SevenNet-l3i5 (machine-learned potential) predicts that ReGa₃ in P4₂/mnm has a cell volume per atom of 19.0 Å³ per atom. SevenNet-0 (machine-learned potential) predicts that Sc₃Zr in P6₃/mmc has a cell volume per atom of 23.9 Å³ per atom. r2SCAN+rVV10 predicts that Pb₅S₃Se₂ in I4/mmm has a cell volume per atom of 27.3 Å³ per atom. MACE-MPA-0 (machine-learned potential) predicts that Co3Pt4Ni in I4/mmm has a cell volume per atom of 13.5 Å³ per atom. revPBE0 gives SnGe₂SiSe₄S₄ in P2 a cell volume per atom of 28.5 Å³ per atom. PET-MAD-S 1.6 (machine-learned potential) gives Ba₄Au₃ in P-1 a cell volume per atom of 41.8 Å³ per atom. r2SCAN predicts that Y₆Zn₃Si₂Ge in C2/m has a cell volume per atom of 22.0 Å³ per atom. PBEsol predicts that orthorhombic lanthanum indium oxide in Pnma has a cell volume per atom of 13.9 Å³ per atom. In experiments on it, the volume is 13.97 Å³/atom (295 K, diffraction). Stillinger-Weber (force field) gives Hg₄S₂SeTe in Amm2 a cell volume per atom of 27.8 Å³ per atom. PBEsol gives In₂Ga₆As₂Bi₅Sb in Fmm2 a cell volume per atom of 30.3 Å³ per atom. PBEsol gives La₃Ag₂Al₄ in C2/m a cell volume per atom of 23.5 Å³ per atom. PET-OMAD-S (machine-learned potential) predicts that Pd₄Ag₃AuZn₂ in Amm2 has a cell volume per atom of 15.0 Å³ per atom. optPBE-vdW gives Au₂HgSiSTe₂Se in Cm a cell volume per atom of 28.5 Å³ per atom. HSE06+D3 predicts that ScSeCl in Pmmn has a cell volume per atom of 25.4 Å³ per atom. SevenNet-0 (machine-learned potential) gives Zr₂N₂O in C2/m a cell volume per atom of 12.5 Å³ per atom. PET-MAD-S 1.6 (machine-learned potential) predicts that Mg₅In₂Sn₂ in C2/m has a cell volume per atom of 23.9 Å³ per atom. PBEsol predicts that ZrFeRhGa in F-43m has a cell volume per atom of 14.3 Å³ per atom. HSE06 predicts that TiSiGe in Pm has a cell volume per atom of 14.9 Å³ per atom. PBEsol predicts that Nb₂FeZn in Cmmm has a cell volume per atom of 14.7 Å³ per atom. r2SCAN predicts that Pt₁₀In₅Ga in P2/m has a cell volume per atom of 16.6 Å³ per atom. HSE06 predicts that Ti₃MnO₈ in Cm has a cell volume per atom of 11.5 Å³ per atom. r2SCAN gives Sr₃AuIn₃Ge₂ in P-62m a cell volume per atom of 26.1 Å³ per atom. r2SCAN gives Pd₄Au₃Al in I4/mmm a cell volume per atom of 15.7 Å³ per atom. r2SCAN-L predicts that TaW₂Sn in Ama2 has a cell volume per atom of 17.4 Å³ per atom. PBEsol predicts that FeCo₄Ge in C2/m has a cell volume per atom of 10.9 Å³ per atom. r2SCAN predicts that In4Al2P3SbAs2 in R3 has a cell volume per atom of 26.0 Å³ per atom. r2SCAN predicts that Rb₄AlIn₅ in I4mm has a cell volume per atom of 37.5 Å³ per atom. PET-OMat-S+D3(BJ) (machine-learned potential) gives Ba₂CaCdTi₂Se₈ in Pm a cell volume per atom of 27.7 Å³ per atom. r2SCAN predicts that Ba₂InGaBi₂ in Pm has a cell volume per atom of 36.0 Å³ per atom. HSE06 predicts that MgCd₃Zn₂Te₆ in Cm has a cell volume per atom of 32.8 Å³ per atom. PBEsol gives CuHg2AlS4 in I-4 a cell volume per atom of 21.4 Å³ per atom. MACE-MPA-0 (machine-learned potential) gives Zn₄SSe₂Te in R3m a cell volume per atom of 24.3 Å³ per atom.